{"compound": "Rb2CO3", "space_group": "P21/c, no. 14", "method": "revPBE+D3", "calculated Eg^dir [eV]": 3.79}
{"compound": "BaHgS2", "space_group": "Pmc21", "system": "on the r2SCAN+rVV10 structure", "method": "PBE0", "calculated Eg^dir [eV]": 2.67}
{"compound": "2H-WSe2", "method": "B3LYP", "remark": "it relaxed far from the starting structure", "calculated Eg^dir [eV]": 2.19, "observed": "smallest direct gap 1.78 eV (2H, single crystal, 117 K, A exciton series limit, n = 2 to 5, thickness above 200 nm, exciton absorption series)"}
{"compound": "rock-salt MnO", "method": "HSE", "calculated Eg^dir [eV]": 3.61}
{"compound": "Pr2Te4O11", "space_group": "C2/c, no. 15", "system": "using the r²SCAN-relaxed structure", "method": "CAM-B3LYP", "remark": "4f levels left out", "calculated Eg^dir [eV]": 7.88}
{"compound": "xenotime ErPO4", "method": "r²SCAN", "remark": "4f levels left out", "calculated Eg^dir [eV]": 6.94}
{"compound": "lanthanum lutetium selenide La3LuSe6", "space_group": "Pnnm, no. 58", "system": "geometry from r2SCAN plus rVV10 nonlocal correlation", "method": "LC-ωPBE", "calculated Eg^dir [eV]": 5.37, "observed": "band gap 1.26 eV (powder, diffuse reflectance)"}
{"compound": "BSb", "space_group": "F-43m", "system": "on the r2SCAN structure", "method": "evGW0", "calculated Eg^dir [eV]": 3.40}